First-principles data

Within PET-MAD-S 1.6 (machine-learned potential), Ge₄Sb₂BrI (space group Cm) (remark: without LO-TO splitting) is found to have a highest-frequency Γ mode without LO–TO splitting of 171 1/cm.

Within DFT-PBE, the Sr-Au compound SrAu₂ (space group P6/mmm) (-1.5% biaxial strain in the (0001) plane, other dimensions held) (remark: without LO-TO splitting) is found to have a highest-frequency Γ mode without LO–TO splitting of 128 1/cm.

Within PET-MAD-S 1.6+D3(BJ) (machine-learned potential), the strontium lead hydride SrPbH₄ (space group P4/nmm) (remark: without LO-TO splitting) is found to have a highest-frequency Γ mode without LO–TO splitting of 1212 1/cm.

Within PET-OMat-S (machine-learned potential), PbCd₃Se₂Te₂ (space group R3m) (remark: without LO-TO splitting) is found to have a highest-frequency Γ mode without LO–TO splitting of 131 1/cm.

Within rigid-ion Morse (force field), ferroelectric orthorhombic ZrO₂ (-1% biaxial strain in the (001) plane) (remark: without LO-TO splitting) is found to have a highest-frequency Γ mode without LO–TO splitting of 914 1/cm. In the lab, unstrained ZrO2 (monoclinic, P21/c) shows a highest zone-centre phonon of 753 cm⁻¹ (powder, Raman spectroscopy).

Within MACE-MPA-0 (machine-learned potential), a sheet of BN (+2.25% biaxial strain in its plane) (remark: without LO-TO splitting) is found to have a highest-frequency Γ mode without LO–TO splitting of 706 1/cm.

Within DFT-PBE, 6H-ZnS (space group P6₃mc) (remark: without LO-TO splitting) is found to have a highest-frequency Γ mode without LO–TO splitting of 325 1/cm. When ZnS (F-43m) is measured, the highest zone-centre phonon is 277 cm⁻¹ (Raman scattering at room temperature).

alpha-Zr was studied in DFT-PBEsol (remark: without LO-TO splitting), where its highest-frequency Γ mode without LO–TO splitting equals 162 1/cm.

Within r2SCAN+D4, Ga₂PAs (space group P3m1) (on the lattice of In2PAs) (remark: without LO-TO splitting) is found to have a highest-frequency Γ mode without LO–TO splitting of 291 1/cm.

M-YTaO4 (space group C2/c) was studied in DFT-PBEsol (remark: without LO-TO splitting), where its highest-frequency Γ mode without LO–TO splitting equals 805 1/cm. Experimentally, it has a highest zone-centre phonon of 825 cm⁻¹ (powder, Raman at room temperature).

hexagonal LaCl₃ was studied in DFT-PBE (remark: without LO-TO splitting), where its highest-frequency Γ mode without LO–TO splitting equals 241 1/cm. Experimentally, it has a highest zone-centre phonon of 217 cm⁻¹ (Raman scattering).

SiC₇ (space group P4̄3m) (+2.4% biaxial strain in the (001) plane) was studied in DFT-PBEsol (remark: without LO-TO splitting), where its highest-frequency Γ mode without LO–TO splitting equals 1182 1/cm.

CuPt-ordered InAlP2 (space group R3m) (at 0.5 GPa) was studied in DFT-PBEsol (remark: without LO-TO splitting), where its highest-frequency Γ mode without LO–TO splitting equals 421 1/cm.

half-Heusler YPtBi (-4.5% biaxial strain in the (111) plane) was studied in revPBE (remark: without LO-TO splitting), where its highest-frequency Γ mode without LO–TO splitting equals 168 1/cm.

the Ru-Cu-Al compound RuCuAl (space group F4̄3m) (+3% biaxial strain in the (111) plane) was studied in DFT-PBE (remark: without LO-TO splitting), where its highest-frequency Γ mode without LO–TO splitting equals 271 1/cm.

LiSbTe₂ (space group P3̄m1) (-3% uniaxial strain along [0001], other dimensions held) was studied in vdW-DF-cx (remark: without LO-TO splitting), where its highest-frequency Γ mode without LO–TO splitting equals 292 1/cm.

GaAlAsSb (space group P3m1) (-0.5% biaxial strain in the (0001) plane) was studied in DFT-PBE (remark: without LO-TO splitting), where its highest-frequency Γ mode without LO–TO splitting equals 345 1/cm.

InAlAsSb (space group R3m) was studied in DFT-PBEsol (remark: without LO-TO splitting), where its highest-frequency Γ mode without LO–TO splitting equals 346 1/cm.

Within PBE+D4, gray As (space group R3̄m) (-2.4% uniaxial strain along [1-100]) (remark: without LO-TO splitting) is found to have a highest-frequency Γ mode without LO–TO splitting of 242 1/cm. In experiments on unstrained As (R-3m), the highest zone-centre phonon is 257 cm⁻¹ (A1g mode, crystalline As, Raman spectroscopy).

Within DFT-PBEsol, SnSiO₄ (space group Cmmm) (on the lattice of GeSiO4) (remark: without LO-TO splitting) is found to have a highest-frequency Γ mode without LO–TO splitting of 1019 1/cm.

Within MACE-MPA-0 (machine-learned potential), the tin hafnium zirconium oxide Sn₂HfZrO₆ (space group Fm3̄m) (remark: without LO-TO splitting) is found to have a highest-frequency Γ mode without LO–TO splitting of 817 1/cm.

InB₂N₃ (space group Cmc2₁) (+1.5% biaxial strain in the (100) plane, other dimensions held) was studied in DFT-PBEsol (remark: without LO-TO splitting), where its highest-frequency Γ mode without LO–TO splitting equals 1002 1/cm.

Within PET-OMAD-S (machine-learned potential), ReTeMo₂O₁₂ (space group I4mm) (remark: without LO-TO splitting) is found to have a highest-frequency Γ mode without LO–TO splitting of 977 1/cm.

Within PBE+D3(BJ), WMoS₃Se (space group P3m1) (-4.5% uniaxial strain along [0001], other dimensions held) (remark: without LO-TO splitting) is found to have a highest-frequency Γ mode without LO–TO splitting of 467 1/cm.